First-principles data

Compound	Space group	Functional	Volume [Å^3/atom]	lab value
In5Sn2	C2/m, No. 12	DFT (r2SCAN)	27	-
Zr3TaTe8	R-3m, No. 166	r2SCAN+rVV10	31	-
Rb6US6	R-3, No. 148	r2SCAN+rVV10	30	-
Mg(NH3)2Cl2	Imma, No. 74	r2SCAN+rVV10	11	-
CaNbWO6	Pc	r2SCAN+U	13	-
Sr5Nb5O16	Pmn2_1, No. 31	DFT (r2SCAN)	14	volume = 14.15 Å³/atom (diffraction)
CaPdGa	Pnma, No. 62	DFT (r2SCAN)	20	-
Rb3AcSc2Te6	C2/m, No. 12	r2SCAN+rVV10	37	-